Computed values

At the r2SCAN meta-GGA level, PbGeF8 (space group P42/m) shows an enthalpy of formation of -2.3 eV/atom.

At the HSEsol level, CsAuTe (space group Cmcm, no. 63) shows a V/N of 42 Å³ per atom. As measured, CsAuTe (Pmma) has a volume of 39.55 Å³/atom (diffraction).

According to HSE06 hybrid DFT, Bi₂AuO₄Br (space group P4/mbm, no. 127) has a computed minimum direct energy gap of 2.55 eV.

At the r2SCAN meta-GGA level, CoNi₄Al₈ (space group R3̄m, no. 166) shows a V/N of 14 Å³ per atom.

At the r2SCAN meta-GGA level, KCuF4 (space group I4/mcm) shows a V/N of 15 Å³ per atom.

According to GGA-PBE, MgIrPdGa (space group F4̄3m, no. 216) has a magnetization M of 0.0 μB/atom.

According to r2SCAN+U, CrTaO₄ (space group I4₁md, no. 109) has a calculated density of 7.54 g/cc.

According to r2SCAN+rVV10, Cs₂MnSnTe₄ (space group Fddd, no. 70) has a calculated density of 4.81 g/cc, an energy relative to competing phases of 4 meV atom⁻¹ and a cohesive energy of the solid of 3.14 eV/atom.

At the HSE06 hybrid DFT level, avogadrite (KBF4) (space group Pnma) shows a computed minimum direct energy gap of 10.87 eV.

At the r2SCAN+rVV10 level, Mg₂V₂O₅ (space group C2/m, no. 12) shows an enthalpy of formation of -2.8 eV/atom.

According to r2SCAN meta-GGA, hexagonal YPdAl has a V/N of 20 Å³ per atom.

According to r2SCAN meta-GGA, NaGeO(AsO₄) (space group Pnma, no. 62) has a magnetization M of 0.0 μB/atom.

At the r2SCAN meta-GGA level, Li₃Zn₂B₂O₅(BO₃) (space group Cm, no. 8) shows a V/N of 10 Å³ per atom.

At the r2SCAN meta-GGA level, Cs₄P₂O₇ (space group C2/m, no. 12) shows an enthalpy of formation of -2.4 eV/atom.

At the r2SCAN meta-GGA level, Gd₂CSe (space group R3̄m, no. 166) shows a rigidity modulus of 67 GPa and a tensile modulus of 163 GPa.

According to PBEsol against the same mixture, NaYS₂ (space group R3̄m, no. 166) (compare: mixture) has an E(compound) − E(competing-phase mixture) in PBEsol of -117 meV atom⁻¹.